CsCl-type lithium auride (Pm-3m, cubic) ((111) biaxial strain, ε = +2%) was studied in DFT (r2SCAN), where its density of states within about 0.2 eV of the Fermi level equals 0.217 states/eV per atom, its mean Fermi velocity equals 11.65 10⁵ m/s, its energy relative to the unstrained cell equals 3.672 meV/atom and its mean in-plane stress, positive in tension equals 2.486 GPa.

Within PW91, gallium-I (uniaxial [010] strain of +2%) is found to have a density of states within about 0.2 eV of the Fermi level of 0.209 states/eV per atom and a mean Fermi velocity of 7.927 10⁵ m/s.

In₄PAsSb₂ (R3m, rhombohedral) was studied in SCAN, where its density of states within about 0.2 eV of the Fermi level equals 0.043 states/eV per atom.

Hf₅Al₂C₃ (hafnium aluminum carbide) (R-3m, rhombohedral) ((0001) plane strained biaxially by -3.6%, remaining dimensions unchanged) was studied in DFT (PBE) (remark: doubtful), where its density of states within about 0.2 eV of the Fermi level equals 0.272 states/eV per atom.

Within DFT (PBE), W₂Mo₃ intermetallic (C2/m, monoclinic) (+1.5% [100] uniaxial strain, lateral dimensions fixed) is found to have a density of states within about 0.2 eV of the Fermi level of 0.551 states/eV per atom.

SbCrN (P4/nmm, tetragonal) was studied in rSCAN, where its density of states within about 0.2 eV of the Fermi level equals 0.497 states/eV per atom, its spin polarisation near the Fermi level equals 22.47 % and its largest spin moment on one atom equals 0.605 μB.

Within LDA+SOC, Pb₂HgSn₂Te₅ (lead mercury tin telluride) (P4mm, tetragonal) (at p = 2 GPa) is found to have a density of states within about 0.2 eV of the Fermi level of 0.345 states/eV per atom.

TiPtTe₄ (titanium platinum telluride) (P2/m, monoclinic) was studied in DFT-LDA, where its density of states within about 0.2 eV of the Fermi level equals 0.627 states/eV per atom and its largest spin moment on one atom equals 0.000 μB.

Within rev-vdW-DF2, GeSi4C4Sn (P3m1) (+0.75% biaxial strain in the (0001) plane) (remark: doubtful) is found to have a density of states within about 0.2 eV of the Fermi level of 0.196 states/eV per atom.

V₂Te₃ (vanadium telluride) (R-3, rhombohedral) was studied in DFT (PBE), where its density of states within about 0.2 eV of the Fermi level equals 0.994 states/eV per atom, its spin polarisation near the Fermi level equals 88.35 % and its largest spin moment on one atom equals 2.050 μB.

TiMoN (titanium molybdenum nitride) (Cmmm, orthorhombic) was studied in DFT (r2SCAN), where its density of states within about 0.2 eV of the Fermi level equals 0.739 states/eV per atom.

layered perovskite Sr2RuO4 (I4/mmm) (+1.6% biaxial strain in the (001) plane, other dimensions held) was studied in DFT (PBE), where its density of states within about 0.2 eV of the Fermi level equals 0.511 states/eV per atom, its spin polarisation near the Fermi level equals 10.52 %, its largest spin moment on one atom equals 0.642 μB, its energy relative to the unstrained cell equals 6.573 meV/atom and its mean in-plane stress, positive in tension equals 4.139 GPa.

Nb3MoRu4 (Pmmm) (at 20 GPa) was studied in DFT (PBEsol), where its density of states within about 0.2 eV of the Fermi level equals 1.222 states/eV per atom.

Within r2SCAN+D4, purple gold (AuAl₂) (lattice fixed to that of AuGa₂) is found to have a density of states within about 0.2 eV of the Fermi level of 0.298 states/eV per atom, a mean Fermi velocity of 11.24 10⁵ m/s, a shear modulus (Hill average) of 43.77 GPa, a Young's modulus (Hill average) of 114.5 GPa, an elastic constant C11 of 140.3 GPa and an elastic constant C12 of 79.30 GPa.

Within DFT (PBEsol), Hf2VCo (P4/mmm) is found to have a density of states within about 0.2 eV of the Fermi level of 1.121 states/eV per atom and a mean Fermi velocity of 2.968 10⁵ m/s.

γ-titanium aluminide was studied in DFT (r2SCAN), where its density of states within about 0.2 eV of the Fermi level equals 0.781 states/eV per atom, its mean Fermi velocity equals 4.142 10⁵ m/s, its Drude plasma energy (mean over directions) equals 5.002 eV, its Drude plasma energy (in the basal plane) equals 5.187 eV, its Drude plasma energy (along c) equals 4.609 eV and its resistivity times mean free path, ρλ (mean over directions) equals 9.076 10⁻¹⁶ Ω m².

Within DFT (PBEsol), PtSi (platinum silicide) (Pm-3m, cubic) is found to have a density of states within about 0.2 eV of the Fermi level of 0.326 states/eV per atom and an energy relative to the Pnma structure of 445.1 meV/atom.

Zr₄CrC₂N₃ (I4/mmm, tetragonal) was studied in SCAN, where its density of states within about 0.2 eV of the Fermi level equals 0.273 states/eV per atom, its spin polarisation near the Fermi level equals 14.95 % and its largest spin moment on one atom equals 2.953 μB.

Ga₂NP (R3m, rhombohedral) was studied in DFT (r2SCAN), where its density of states within about 0.2 eV of the Fermi level equals 0.058 states/eV per atom.

Within DFT (r2SCAN), rock-salt LaTe (Fm-3m) (+0.75% biaxial strain in the (110) plane) is found to have a density of states within about 0.2 eV of the Fermi level of 0.690 states/eV per atom, a mean Fermi velocity of 6.519 10⁵ m/s, an energy relative to the unstrained cell of 1.098 meV/atom and a mean in-plane stress, positive in tension of 0.720 GPa.

Within DFT (r2SCAN), Ag5CuSn2 (Pm) (+0.5% uniaxial strain along [100]) is found to have a density of states within about 0.2 eV of the Fermi level of 0.251 states/eV per atom.

Within DFT-LDA, CoNi intermetallic (R-3m, rhombohedral) is found to have a density of states within about 0.2 eV of the Fermi level of 1.092 states/eV per atom, a mean Fermi velocity of 3.395 10⁵ m/s, a spin polarisation near the Fermi level of -69.45 % and a largest spin moment on one atom of 1.544 μB. Experiment gives CoNi (alloy, Fm-3m) an ordered moment of 1.8 μB (for Co, neutron diffuse scattering).

WReS₄ (tungsten rhenium sulfide) (P-6m2, hexagonal) (at p = 1.5 GPa) was studied in DFT (r2SCAN), where its density of states within about 0.2 eV of the Fermi level equals 0.573 states/eV per atom.

Within revPBE, WBiI (tungsten bismuth iodide) (P-6m2, hexagonal) (at p = 2 GPa) is found to have a density of states within about 0.2 eV of the Fermi level of 0.907 states/eV per atom.